Computed values

formula	symmetry	system	functional	remark	result	measured
wolframite-type nickel molybdate	-	tellurium substitutional on molybdenum (Te_{Mo}), sublattice concentration 1/4	HISS	not the ground state	calculated largest energy gap near the Fermi level 3.506 eV; calculated HOMO-LUMO gap 3.506 eV; total spin moment per cell 8 μB; maximum atom-resolved spin moment 1.768 μB	undoped NiMoO4 (P2/c): band gap = 1.7 eV (polycrystal, 295 K, optical reflectance edge)
tetragonal W4GeSi7	#99	-	r2SCAN+SOC	-	density of states N(E) averaged over approximately EF ± 0.4 eV 0.116 states/eV per atom	-